MnBeO2 (I-42d), at the lattice parameters of BeCdO2 by DFT-HSE06 => elastic constant C44 93.83 GPa, largest atomic spin magnetic moment 4.551 μ_B, ν_H 0.265, longitudinal wave velocity of the polycrystalline aggregate 7.165 km s⁻¹, polycrystalline shear wave velocity 4.050 km s⁻¹, Debye temperature from elastic constants 613.9 K
ordered W0.75Mo0.25Si2 (Cmmm) by PET-MAD-S 1.6 (machine-learned potential) => mean atomic volume 13.3 A^3/atom
C4H7BrINS2 (Cc) by rVV10 (remark: without LO-TO splitting) => highest optical phonon frequency at Γ 3079 cm^-1
Zn2Hg2SSe3 (R3m) by PBE0 => calculated band gap E_g 1.18 eV
Pt2NbSe6 (C2/m) by rev-vdW-DF2 => mean atomic volume 22.7 A^3/atom
C6H4F8N2O6 (P-1), +1.6% (100) biaxial strain by AK13 => calculated direct band gap 4.669 eV
ordered BaMg2Zn0.5Cd0.5Ni (P4mm) by PET-OMat-S (machine-learned potential) => bulk modulus K 37 GPa
AlSnGaNi2 (P2_1/m) by optB88-vdW => average DOS within approximately ±0.4 eV of the Fermi level 0.260 states/eV per atom
RbZn4As3 (P4/mmm) by MACE-MPA-0 (machine-learned potential) => mean atomic volume 23.5 A^3/atom [experimental value: volume = 22.52 Å³/atom (200 K, diffraction)]
CuCoRhF6 (P312), spins parallel by CAM-B3LYP => largest atomic spin magnetic moment 2.766 μ_B
C2Cl3N (P2_1/c), 1.5 GPa by DFT (LDA) => calculated band gap E_g 4.01 eV
Sr2InAg4Ga3 (P-4m2) by PET-OMAD-S (machine-learned potential) => G_VRH 19.39 GPa, Hill-averaged Young's modulus 52.51 GPa, elastic constant C11 85.55 GPa, elastic constant C12 32.99 GPa, elastic constant C13 56.80 GPa, elastic constant C33 82.18 GPa
CdAgCsS2 (I-4m2) by SevenNet-0 (machine-learned potential) => frequency of the lowest Γ-point optical mode (negative values denote imaginary frequencies) 34.98 cm^-1
C3H6CrN2O6 (P2_1/m) by DFT-r2SCAN (remark: doubtful) => harmonic mean of the directional hole effective masses 5.365 m_0
scheelite-type calcium molybdate (I4_1/a), +4.5% shear, axes [110] and [001] by DFT-PBEsol (remark: doubtful) => harmonic mean of the directional hole effective masses 2.100 m_0
Gd3CdO (R-3m), [0001] axis strained uniaxially by -3% by DFT-PBEsol => ⟨ε_⊥⟩ 0.835 %